At the PBEsol level, cubic potassium tantalum oxide (under uniaxial strain of +1.5% in the [110] direction) shows a V/N of 12.8 Å³ per atom. As measured, unstrained KTaO3 (Pm-3m) has a volume of 12.69 Å³/atom (298 K, diffraction).